Simulation summary

In the lab, AgInTe2 (I-42d) shows a band gap of 0.96 eV (chalcopyrite). When AgInTe2 (I-42d) is calculated with r2SCANh, the calculated band-gap energy is 1.1 eV.
We ran HSE on PdI2O6 (Pbca) and found that its calculated band-gap energy is 3.1 eV.
In the lab, CsCl (Pm-3m) shows a band gap of 8.3 eV. When alpha-CsCl (Pm-3m) is calculated with r²SCAN, the calculated band-gap energy is 5.9 eV.
Experiment gives ZrSiO4 (I41/amd) a band gap of 6.5 eV (body-centred tetragonal, approximate). When zircon-type ZrSiO4 (on the r2SCAN structure) is calculated with r2SCANh, the calculated band-gap energy is 6.2 eV.
In the lab, LaCuOTe (P4/nmm) shows a band gap of 2.31 eV (P4/nmm, 298 K, bulk). When LaCuOTe (P4/nmm) is calculated with r2SCANh, the calculated band-gap energy is 2.2 eV.
Experiment gives Sn2ZnK2Se6 (tetragonal) a band gap of 1.71 eV. When Sn2ZnK2Se6 (P4/ncc) (on the r2SCAN+rVV10 structure) is calculated with G0W0 from r2SCAN, the calculated band-gap energy is 3.0 eV.
We ran revPBE on Bi2I4O13 (P2_12_12_1) and found that its calculated band-gap energy is 3.2 eV.
We ran revPBE+D3 on perovskite KZnF3 (Pm-3m) and found that its calculated band-gap energy is 3.9 eV.
In experiments on WO3 (P21/c), the band gap is 2.8 eV (n-type). When monoclinic WO3 (P2_1/c) is calculated with BEEF-vdW, the calculated band-gap energy is 1.7 eV.
Measurements on GaS (P63/mmc) find a band gap of 2.5 eV. When 2H-GaS (on the r2SCAN+rVV10 structure) is calculated with B3LYP (remark: it relaxed far from the starting structure), the calculated band-gap energy is 2.9 eV.
We ran DD-r2SCANH with spin-orbit coupling on tetragonal LaOCl (P4/nmm) (on the r2SCAN structure) and found that its calculated band-gap energy is 6.7 eV.
When BiMg2VO6 (Pnma) is calculated with B3LYP, the calculated band-gap energy is 5.1 eV.
When α-Bi2O5Se is calculated with B3LYP, the calculated band-gap energy is 4.6 eV.
In experiments on CaI2 (P-3m1), the band gap is 6.0 eV. We ran QSGW with the vertex on CaI2 (P-3m1) (on the r2SCAN+rVV10 structure) and found that its calculated band-gap energy is 6.1 eV.
In experiments on Tl3AsS4 (Pnma), the band gap is 1.8 eV. We ran PBE0 on fangite (Tl3AsS4) (on the r2SCAN+rVV10 structure) and found that its calculated band-gap energy is 2.8 eV.
Experiment gives IrAs2 (P21/c) an optical gap of 1.0 eV (298 K, approximate). We ran rev-vdW-DF2 on iridarsenite (IrAs2) and found that its calculated band-gap energy is 0.8 eV.
Experimentally, CsGeB3O7 (Pna21) has a band gap of 5.76 eV. When CsGeB3O7 (Pna2_1) is calculated with HSE06+D3, the calculated band-gap energy is 6.8 eV.
Experimentally, ZrSe3 (P21/m) has an optical gap of 1.2 eV (ZrSe3 type, optical absorption). We ran LC-ωPBE on ZrSe3 (P2_1/m) (on the r2SCAN+rVV10 structure) and found that its calculated band-gap energy is 5.5 eV.
Experiment gives V2O5 (Pmmn) an optical gap of 2.35 eV (layered bulk V2O5, optical measurement from earlier literature). We ran B3LYP on α-V2O5 and found that its calculated band-gap energy is 4.0 eV.
We ran revTPSS on spessartine garnet Al2Mn3Si3O12 and found that its calculated band-gap energy is 2.3 eV.
In the lab, Tl6SeI4 (P4/mnc) shows a band gap of 1.86 eV (tetragonal, direct). We ran r2SCANh on Tl6SeI4 (P4/mnc) (on the r2SCAN+rVV10 structure) and found that its calculated band-gap energy is 2.1 eV.
We ran HISS on covellite CuS (P63/mmc) (on the r2SCAN structure) and found that its calculated band-gap energy is 0.0 eV.
Experiment gives Al14Ca12O33 (I-43d) a band gap of 6.5 eV (undoped insulator, to cage conduction band). We ran PBE0 on Al14Ca12O33 (I-4) (on the r2SCAN structure) and found that its calculated band-gap energy is 3.9 eV.
In experiments on InSb2Se4Br (C2/m), the band gap is 1.35 eV (UV-vis diffuse reflectance). When InSb2Se4Br (C2/m) is calculated with RPBE (remark: it relaxed far from the starting structure), the calculated band-gap energy is 1.2 eV.